Calculations on tetragonal Au-In-Sn compound Au3InSn2 (P4mm) with SCAN+rVV10 yield a computed band-gap energy of 0.0 eV.

Calculations on orthorhombic Y4GeBiSe2 (Cmmm) with GAM yield a computed band-gap energy of 0.0 eV.

Calculations on rhombohedral In4Al3P5Bi2 (R3m) with r2SCAN yield a computed band-gap energy of 0.0 eV.

With PBEsol, we obtain for rhombohedral Au-Ag-Sn compound Au2AgSn4 (R-3m) a computed band-gap energy of 0.0 eV.

With HSE06, we obtain for rhombohedral Al3Ga4P6As (R3m) ((10-10)-plane biaxial strain: +0.5%) a computed band-gap energy of 2.0 eV.

In experiments on CdS (F-43m), the band gap is 2.4 eV (sphalerite). Calculations on hawleyite (CdS) with PBEsol yield a computed band-gap energy of 1.0 eV.

With HSE06, we obtain for Ag5Cu3 (I4mm) a computed band-gap energy of 0.0 eV.

Calculations on trigonal chromium niobium hafnium nitride (Cr3NbHf2N6) (P3m1) (pressurized to 7.5 GPa) with HSEsol yield a computed band-gap energy of 0.0 eV.

In the lab, unstrained AgGaS2 (I-42d) shows a band gap of 2.7 eV (77 K, photoluminescence excitation). With LDA, we obtain for rhombohedral silver gallium sulfide (AgGaS2) (R3m) (lattice fixed to that of AgAlS2) a computed band-gap energy of 0.4 eV.

With HSE06, we obtain for monoclinic W-Co-Rh compound WCo4Rh4 (Cm) a computed band-gap energy of 0.0 eV.

With HSE06, we obtain for orthorhombic SnAu2S2Se (Cmc21) a computed band-gap energy of 2.1 eV.

Calculations on monoclinic Rb4TeSSe4 (Cm) ((100)-plane biaxial strain: +0.8%) with DD-RSH-CAM yield a computed band-gap energy of 2.3 eV.

With r2SCAN, we obtain for EuNi4Sb2 (I4/mcm) a computed band-gap energy of 0.0 eV.

Calculations on orthorhombic strontium oxide (SrO2) (Pnma) ((001)-plane biaxial strain: +0.8%) with r2SCAN yield a computed band-gap energy of 3.0 eV.

Calculations on orthorhombic Fe2S2ClI (Pmm2) with HSE06 (remark: doubtful) yield a computed band-gap energy of 0.6 eV.

With HISS, we obtain for monoclinic niobium tin telluride (Nb2Sn3Te10) (C2/m) a computed band-gap energy of 0.0 eV.